DFT results

## trigonal MoNa2F6 (space group #162)
LDA results
total magnetic moment per atom: 0.22 Bohr magnetons per atom

## tetragonal Al5Mn2V(100) surface (space group #139), 5.7 Å thick
r²SCAN results
remark: doubtful
total magnetic moment per atom: 0.84 Bohr magnetons per atom

## Ir3Co (space group I4/mmm)
r2SCAN-L results
total magnetic moment per atom: 0.54 Bohr magnetons per atom

## Al5Fe6Mn, (010) slab, approx. thickness: 12 Å, orientation: {110} (parent cubic basis), substitution: Sn for outermost Al
GGA-PBEsol results
total magnetic moment per atom: 0.54 Bohr magnetons per atom

## tetragonal BiPd12Mn2Sb (space group #139)
TASK results
total magnetic moment per atom: 0.63 Bohr magnetons per atom

## ZnCuSn2O6 (space group R3)
LDA results
total magnetic moment per atom: 0.10 Bohr magnetons per atom

## orthorhombic CuMnBa4Si6 (space group #42)
GGA-PBEsol results
remark: not the ground state
total magnetic moment per atom: 0.31 Bohr magnetons per atom

## hexagonal PtCoNi6 (space group #187)
GGA-PBEsol results
total magnetic moment per atom: 0.74 Bohr magnetons per atom

## Sc4Co3Ge (space group P4/mmm)
GGA-PBEsol results
total magnetic moment per atom: 0.13 Bohr magnetons per atom

## orthorhombic Zn2Fe(001) surface (space group #63), 4.2 Å thick
HSE results
total magnetic moment per atom: 0.98 Bohr magnetons per atom

## orthorhombic IrRbCsClBr5 (space group #44)
LDA results
remark: doubtful: the smearing may have much effect on the result
total magnetic moment per atom: 0.00 Bohr magnetons per atom

## Mn2IrPtSn2 (space group P-4m2)
r²SCAN results
remark: doubtful
total magnetic moment per atom: 1.32 Bohr magnetons per atom
experimental value: MnPt0.5Ir0.5Sn (alloy, cubic half-Heusler, F-43m): saturation moment per atom 0.9267 μB (5 K, SQUID-VSM isothermal magnetisation)